How well do first-principles methods describe Y3Ni13B2 (P6/mmm)?

Lattice constant c
- calculated, DFT-PBE: 10.88 Å
- calculated, DFT-PBEsol: 10.78 Å
- lab: 10.906 Å (1.8 K, neutron powder diffraction)
- lab: 10.886 Å (298 K)
- lab: 10.919 Å (233 K, neutron powder diffraction)

Debye temperature
- calculated, DFT-r2SCAN: 467 K
- lab: 374 K (calorimetric)

Lattice constant a
- calculated, DFT-PBEsol: 4.875 Å
- calculated, DFT-PBE: 4.939 Å
- lab: 4.958 Å (298 K)
- lab: 4.959 Å (233 K, neutron powder diffraction)
- lab: 4.952 Å (298 K)